Computed values

compound  space group  system  lab value  theory  remark  result
monoclinic O7 Si2 Y2  P21/m, No. 11  -  -  HSE06  -  calculated bandgap energy 7.07 eV
monoclinic Au1 Hg1 Ni10  C2/m, No. 12  -  -  optB88-vdW  -  N(E) within ~0.4 eV of EF 1.505 states/eV per atom; spin polarization near the Fermi level -53.99 %; maximum site-projected spin moment 0.522 μ_B
KNaSr2Cl6  R3  +0.75% uniaxial strain along [11-20]  -  r2SCAN  doubtful  hole effective mass (harmonic mean over directions) 1.710 mₑ
trigonal Pt3 S2 Se2 Te2  P3m1, No. 156  -  -  r2SCAN+D3(BJ)  -  cell length a 3.787 angstrom; cell parameter along the c axis 15.27 angstrom; calculated density 9.300 g/cc; average nearest-neighbour interatomic distance 2.527 angstrom
SrY4Ag5  P4/mmm  -  -  PET-OMat-S (machine-learned potential)  -  C44 25.09 GPa; ν_VRH 0.307; isotropic aggregate VP 3.648 km s⁻¹; polycrystalline transverse sound velocity 1.924 km s⁻¹; elastic Debye temperature θD 218.1 K
monoclinic Co3 Fe1 Pt3  Cm, No. 8  on the lattice of FeCo3Ni3  -  HSE06  -  N(E) within ~0.2 eV of EF 0.351 states/eV per atom; spin polarization near the Fermi level -36.19 %; maximum site-projected spin moment 3.108 μ_B
monoclinic Mg1 Mn1 Mo2 O8  P2, No. 3  -  -  PBEsol+U  -  maximum site-projected spin moment 4.544 μ_B
triclinic C1 F5 N1 S2  P-1, No. 2  at 3 GPa  -  PBEsol+D3  -  calculated bandgap energy 2.43 eV
rhombohedral Co3 Ni3 Sn2  R3m, No. 160  -  -  r2SCAN  -  volume 13.0 A^3/atom
BiTaO4  C2/m  -  BiTaO4 (P-1): band gap 2.77 eV (powder, UV-visible diffuse reflectance)  rev-vdW-DF2  -  calculated Eg^dir 1.847 eV
tetragonal Co1 Cu3 Sc4  P4/mmm, No. 123  -  -  MACE-MPA-0 (machine-learned potential)  -  compression modulus 86 GPa
tetragonal Ag2 Cd1 Sn1 Te4  I-42m, No. 121  +2% uniaxial strain along [001]  -  r2SCAN  -  volume 34.1 A^3/atom